Computed values

DFT (PBE) run on orthorhombic CaMn4Pd in No. 36 finished: average volume per atom = 17.7 Å³ per atom
DFT (PBE) run on monoclinic AlInGa2O6 in No. 8 finished: average volume per atom = 11.5 Å³ per atom
rev-vdW-DF2 run on tetragonal ZnSn3O4 in No. 99 finished: average volume per atom = 17.7 Å³ per atom
PBE+D3(BJ) run on orthorhombic CdHgPCl in No. 25, (010) in-plane biaxial strain of +1.2% finished: average volume per atom = 28.6 Å³ per atom
DFT (PBEsol) run on SiO2 in Ima2, +1.5% biaxial strain in the (001) plane finished: average volume per atom = 18.7 Å³ per atom; vs lab value: unstrained SiO2 (P3221): volume = 12.55 Å³/atom (diffraction)
SevenNet-l3i5+D3(BJ) (machine-learned potential) run on M'-yttrium tantalate in No. 13, initialized in the P2/c phase finished: average volume per atom = 12.4 Å³ per atom; vs lab value: volume = 12.22 Å³/atom (diffraction)
DFT (PBE) run on monoclinic Ge5Si9 in No. 5 finished: average volume per atom = 21.6 Å³ per atom
r2SCAN meta-GGA run on α-cristobalite-like CO2 in P41212 finished: average volume per atom = 7.5 Å³ per atom; vs lab value: CO2 (Pa-3): volume = 14.82 Å³/atom (150 K, diffraction)
Tersoff (force field) run on trigonal C2Si in No. 156 finished: average volume per atom = 9.1 Å³ per atom
SevenNet-0 (machine-learned potential) run on tetragonal HfZr2Ti2N5 in No. 139, (110) in-plane biaxial strain of -2.4% finished: average volume per atom = 10.8 Å³ per atom
PET-MAD-S 1.6 (machine-learned potential) run on Ba2SrSeO6 in Fm-3m finished: average volume per atom = 14.7 Å³ per atom
PBE+D3(BJ) run on SnPtS2Se2 in Pm finished: average volume per atom = 21.3 Å³ per atom
PBE+D3 run on monoclinic Li2GaAlO4 in No. 12, (001) in-plane biaxial strain of +2% finished: average volume per atom = 8.8 Å³ per atom
DFT (PBEsol) run on tetragonal WIrO6 in No. 123 finished: average volume per atom = 13.5 Å³ per atom
PBE+D3(BJ) run on monoclinic ZrTiCl8 in No. 3, (001) in-plane biaxial strain of +0.5% finished: average volume per atom = 26.4 Å³ per atom
PET-MAD-S 1.6 (machine-learned potential) run on orthorhombic LiRh3 in No. 44, (100) in-plane biaxial strain of -1.6% finished: average volume per atom = 13.0 Å³ per atom
DFT (PBE) run on cubic Mg8Ni4B in No. 227 finished: average volume per atom = 16.2 Å³ per atom
PET-MAD-S 1.6 (machine-learned potential) run on cubic Li3Zn in No. 225 finished: average volume per atom = 16.2 Å³ per atom
SevenNet-l3i5 (machine-learned potential) run on rhombohedral Bi2FeAlO6 in No. 148, (0001) in-plane biaxial strain of -2% finished: average volume per atom = 11.4 Å³ per atom
DFT (PBEsol) run on orthorhombic Hf2ZrTiO8 in No. 21, (001) in-plane biaxial strain of +1.2% finished: average volume per atom = 13.5 Å³ per atom
PET-OMat-S (machine-learned potential) run on HfZr6RuN8 in P2/m finished: average volume per atom = 11.8 Å³ per atom
r2SCAN meta-GGA run on orthorhombic Pb3CdSn2S6 in No. 65, (100) in-plane biaxial strain of +1.5% finished: average volume per atom = 25.7 Å³ per atom
PET-OMat-S (machine-learned potential) run on RuCoNi2Si8 in P2/m, -1.2% biaxial strain in the (001) plane finished: average volume per atom = 13.6 Å³ per atom
PBE+D3(BJ) run on matlockite-type bismuth oxyiodide, (001) in-plane biaxial strain of +1.6% finished: average volume per atom = 24.7 Å³ per atom; vs lab value: unstrained BiOI (P4/nmm): volume = 24.34 Å³/atom (295 K, diffraction)